compound & symmetry & case & theory & remark & result & experiment \\
\hline
Pt2Si & Fm-3m, #225 & - & GGA-PBE & - & volume 15.8 Å3/atom & Pt2Si (I4/mmm): volume = 15.49 Å³/atom (diffraction) \\
ordered GaSb0.5As0.5 & Pmm2, #25 & -1% biaxial strain in the (001) plane & GGA-PBE & - & distance from Ga to its farthest first-shell neighbor 2.678 Å; εzz (z normal to the (001) plane) 0.849 % & - \\
Ti4GaAl3 & Cmmm & - & GGA-PBEsol & - & E_form -0.44 eV per atom & - \\
ordered Ge0.25Si0.75 & Cm, #8 & -1% uniaxial strain along [001] & GGA-PBE & - & hole eff. mass (directional harmonic avg.) 0.264 m₀; strain energy Es 0.795 meV per atom; axial stress under uniaxial loading (tensile positive) -1.137 GPa & - \\
β-Li3VO4 & - & -0.8% uniaxial strain along [010] & GGA-PBE & - & unit-cell edge length a 6.365 Å; cell length b 5.429 Å; lattice constant c 5.013 Å; crystal density 2.603 g/cm^3; average nearest-neighbor distance 1.820 Å; distance from vanadium to the closest atom in its first coordination shell 1.726 Å & Li3VO4 (Pmn21): a = 6.326, b = 5.446, c = 4.947 Å (diffraction, on the paper's own axes) \\
CdCl2-type NiI2 & - & - & rev-vdW-DF2 & - & volume 28.0 Å3/atom & - \\
B7N6Sb & I-4m2, #119 & - & SevenNet-l3i5 (machine-learned potential) & - & C11 613.6 GPa; C12 142.8 GPa; C13 170.3 GPa; C33 320.5 GPa; C44 -52.91 GPa & - \\
Mg14AlBi & P-6m2, #187 & - & optB88-vdW & - & DOS within ~0.4 eV of EF 0.412 states/eV per atom & - \\
Mg3SeTe2 & Imm2, #44 & +2.25% biaxial strain in the (010) plane & r²SCAN & - & strain energy Es 6.787 meV per atom; half-trace of the in-plane stress tensor (compression negative) 1.566 GPa & - \\
VGe3 & Pm-3n, #223 & +1.6% uniaxial strain along [111] & SCAN & doubtful & strain energy Es 0.057 meV per atom; axial stress under uniaxial loading (tensile positive) 0.329 GPa & - \\
Yb2RbTlS2Se2 & R3m, #160 & -1.2% biaxial strain in the (0001) plane & PET-OMat-S (machine-learned potential) & - & strain energy Es 2.259 meV per atom; half-trace of the in-plane stress tensor (compression negative) -1.092 GPa & - \\
CsPbCl2Br perovskite & P4/mmm, #123 & - & GGA-PBEsol & - & B0 24 GPa & - \\
ZrGeO4 & Cmmm, #65 & +1% uniaxial strain along [100] & GGA-PBEsol & - & lowest optical phonon frequency at Γ (imaginary shown as negative) 130.1 cm^-1; direction-averaged optical dielectric constant 4.951; orientationally averaged refractive index in the long-wavelength limit 2.225 & - \\
PbBi & P4/mmm, #123 & - & GGA-PBE & doubtful: the k-mesh, or the interpolation on it, may be too coarse & unit-cell edge length a 3.534 Å; lattice constant c 5.173 Å; average nearest-neighbor distance 3.534 Å; distance from lead to the closest atom in its first coordination shell 3.534 Å; distance from Pb to its farthest first-shell neighbor 3.597 Å & - \\
SrMgS2 & R-3m & - & PET-MAD-S 1.6 (machine-learned potential) & - & E_form -2.04 eV per atom & - \\
Lu2GaScO6 & P-6m2, #187 & +4.5% uniaxial strain along [1-100] & DFT-LDA & - & lattice constant c 11.58 Å; crystal density 7.567 g/cm^3; average nearest-neighbor distance 2.011 Å; distance from gallium to the closest atom in its first coordination shell 1.855 Å; distance from Ga to its farthest first-shell neighbor 2.063 Å; mean lateral strain ε_lat -1.496 % & - \\
Ga6TeSe2S3 & - & 2D slab, -0.8% uniaxial strain along a shortest lattice vector & HSE06@PBE & doubtful & E_vac − E_VBM 6.47 eV & - \\
CaGa5 & F-43m & - & GGA-PBE & - & E_form -0.19 eV per atom & - \\
AlGaO3 & R3c & +2% biaxial strain in the (11-20) plane & PBE+D3(BJ) & - & theoretical band gap Eg 3.68 eV & AlGaO3 (alloy, R-3c): band gap = 6.45 eV (film, XPS energy-loss onset) \\
beta-LiAl & Fd-3m, #227 & +2% biaxial strain in the (111) plane & r²SCAN & without LO-TO splitting & highest-frequency Γ mode without LO–TO splitting 370 cm^-1 & - \\
ordered Hf0.25Zr0.75O2 & P-42m, #111 & +1% biaxial strain in the (001) plane & GGA-PBEsol & - & strain energy Es 3.649 meV per atom; half-trace of the in-plane stress tensor (compression negative) 5.596 GPa & - \\
KBi2 & Fd-3m & - & GGA-PBEsol & - & E_form -0.33 eV per atom & - \\
SrSnO3 & Imma, #74 & - & GGA-PBEsol & doubtful: it includes the strain energy of another functional's geometry & E_form -2.34 eV per atom & - \\
PdNi7Si8 & Cm & -3% biaxial strain in the (001) plane & GGA-PBEsol & - & DOS within ~0.4 eV of EF 0.306 states/eV per atom; strain energy Es 21.49 meV per atom; half-trace of the in-plane stress tensor (compression negative) -9.334 GPa & - \\
Ti4CN3 & Pm-3m, #221 & - & GGA-PBE & - & unit-cell edge length a 4.268 Å; crystal density 5.243 g/cm^3; average nearest-neighbor distance 2.134 Å & - \\
HfSi2O6 & C2, #5 & -0.8% biaxial strain in the (001) plane & HSE06@PBE & - & theoretical Eg (direct) 7.005 eV & - \\
ZnNiSb2 & P-3m1, #164 & on the lattice of AuNiSb2 & r²SCAN & - & DOS within ~0.2 eV of EF 0.401 states/eV per atom; mean Fermi velocity ⟨vF⟩ 6.037 10⁵ m/s & - \\
TaNb3C2N2 & I4/mmm, #139 & -1.5% biaxial strain in the (001) plane, other dimensions held & SCAN & - & DOS within ~0.2 eV of EF 0.384 states/eV per atom & - \\
Ti3TaNb4Ru8 & P4mm, #99 & +0.5% biaxial strain in the (100) plane & r²SCAN & doubtful & strain energy Es 0.779 meV per atom & - \\
Fe3CoNi2 & Pmmm, #47 & at 2.5 GPa & GGA-PBE & - & DOS within ~0.2 eV of EF 0.879 states/eV per atom; spin polarization P close to the Fermi level -55.11 %; highest spin moment of any atom 2.633 μ_B & - \\
rock-salt LiCl & Fm-3m, #225 & -2% biaxial strain in the (001) plane & CHGNet 0.3.0 (machine-learned potential) & - & volume 16.9 Å3/atom & unstrained LiCl (Fm-3m): volume = 17.00 Å³/atom (diffraction) \\
TaWS2Se2 & P3m1 & at 1.5 GPa & PBE+D3(BJ) & - & DOS within ~0.2 eV of EF 0.430 states/eV per atom & - \\